Computed values

At the SevenNet-0 (machine-learned potential) level, PtCoAl2 (space group Fm-3m) (remark: without LO-TO splitting) shows a highest-frequency Γ mode without LO–TO splitting of 246 cm^-1.
According to GGA-PBEsol, rhombohedral O3 Sr1 Ti1 (space group #160) (remark: without LO-TO splitting) has a highest-frequency Γ mode without LO–TO splitting of 544 cm^-1. In the lab, O3 Sr1 Ti1 (cubic perovskite, Pm-3m) shows a highest zone-centre phonon of 546.1 cm⁻¹ (single crystal, 300 K, FTIR reflectivity).
According to PET-OMat-S (machine-learned potential), rhombohedral Ag1 Al1 Ga1 (space group #166) (remark: without LO-TO splitting) has a highest-frequency Γ mode without LO–TO splitting of 229 cm^-1.
According to PET-MAD-S 1.6 (machine-learned potential), orthorhombic O4 Si1 Ti1 (space group #65) (remark: without LO-TO splitting) has a highest-frequency Γ mode without LO–TO splitting of 867 cm^-1.
At the SevenNet-l3i5 (machine-learned potential) level, monoclinic Al3 O6 Sc1 (space group #6) (remark: without LO-TO splitting) shows a highest-frequency Γ mode without LO–TO splitting of 1095 cm^-1.
According to PET-MAD-S 1.6 (machine-learned potential), orthorhombic Al6 As2 In1 N5 (space group #44) (remark: without LO-TO splitting) has a highest-frequency Γ mode without LO–TO splitting of 731 cm^-1.
According to PET-OMat-S (machine-learned potential), HfZr2CN2 (space group P3m1) (remark: without LO-TO splitting) has a highest-frequency Γ mode without LO–TO splitting of 580 cm^-1.
According to r²SCAN, trigonal Cd2 Mg2 Se3 Te1 (space group #156) (+3.6% biaxial strain in the (0001) plane) (remark: without LO-TO splitting) has a highest-frequency Γ mode without LO–TO splitting of 294 cm^-1.
At the SevenNet-l3i5 (machine-learned potential) level, Bi2CTe (space group Cm) (remark: without LO-TO splitting) shows a highest-frequency Γ mode without LO–TO splitting of 400 cm^-1.
According to r2SCAN+rVV10, 2H-MoTe2 (space group #194) (+2% uniaxial strain along [11-20]) (remark: without LO-TO splitting) has a highest-frequency Γ mode without LO–TO splitting of 291 cm^-1. Measurements on unstrained MoTe2 (P63/mmc) find a highest zone-centre phonon of 290 cm⁻¹ (micro-Raman).
At the GGA-PBEsol level, InAsNi2O6 (space group R3) (remark: without LO-TO splitting) shows a highest-frequency Γ mode without LO–TO splitting of 633 cm^-1.
At the PBE+D3(BJ) level, trigonal Cd1 I1 Mg1 P1 (space group #156) (+1% biaxial strain in the (0001) plane) (remark: without LO-TO splitting) shows a highest-frequency Γ mode without LO–TO splitting of 398 cm^-1.